formula; space group; system; functional; remark; result; experimental value
L21 Co2GaMn; -; -; DFT-r2SCAN; -; "density of states N(E) averaged over approximately EF ± 0.2 eV 0.609 states/eV per atom; average electron speed at the Fermi level 2.297 10⁵ m/s; spin polarization near the Fermi level 25.69 %; largest atomic spin magnetic moment 2.888 μ_B"; ordered moment 3 μB (L21, for Mn)
AlGaP2; Pmmn; (001) surface, 7.2 Å film; DFT-PBEsol; -; E_surf 0.6 J/m²; -
rucklidgeite (Bi2PbTe4); -; -; optB88-vdW; -; calculated electronic band gap 0.5 eV; band gap 0.23 eV (an indirect gap, at 17 K, by angle-resolved photoemission, on a single crystal)
Si6CGe5; Pmm2; neutral C-on-Si antisite (site 4 of 4), 48-atom cell; DFT-PBE; -; calculated highest occupied to lowest unoccupied eigenvalue gap 0.000 eV; -
AuCoCuPt(110); Pmm2; thickness t = 6.7 Å; DFT-PBEsol; -; WF 5.1 eV; -
AsLu2O8Ta; Cm; -; PBE0@PBE; -; calculated electronic band gap 5.4 eV; -
ZrTa5C6; P-3m1; neutral C vacancy (site 2 of 3), 36-atom cell; rev-vdW-DF2; -; density of states N(E) averaged over approximately EF ± 0.4 eV 0.295 states/eV per atom; -
CoNiSi2(100); Pmn21; thickness t = 7.9 Å; DFT-PBE; -; density of states N(E) averaged over approximately EF ± 0.2 eV 0.498 states/eV per atom; -
Hf3CN2; Immm; -; LAK; doubtful: it includes the strain energy of another functional's geometry; heat of formation -1.6 eV per atom; -
Ge3Si; P63mc; (10-10) surface, 10.3 Å film, hydrogen-capped; DFT-PBEsol; -; "slab thickness between the outermost non-H nuclei 9.132 Å; shortest distance between non-H atoms 2.397 Å"; -
Pb2Rh(101); I4/mcm; thickness t = 8.8 Å; optB88-vdW; -; density of states N(E) averaged over approximately EF ± 0.2 eV 0.574 states/eV per atom; -
AgAl(11-20); P-6m2; thickness t = 5.9 Å; DFT-PBE; -; WF 4.1 eV; -
NbSe2Te2W; P-6m2; -; r²SCAN+rVV10; -; "elastic stiffness constant C44 14.35 GPa; Hill-averaged Poisson ratio 0.376"; -
GaBSb2; P3m1; neutral Ga-on-Sb antisite (next to 4 B), 32-atom cell; DFT-PBEsol; -; density of states N(E) averaged over approximately EF ± 0.4 eV 0.141 states/eV per atom; -
BN; P-6m2; neutral B vacancy (site 1 of 2), B-rich limit, 36-atom supercell; DFT-r2SCAN; doubtful: it includes the strain energy of another functional's geometry; energy of formation 10.4 eV; -
Co2Ge3Hf3; Cmcm; -; DFT-PBEsol; -; density of states N(E) averaged over approximately EF ± 0.4 eV 0.696 states/eV per atom; -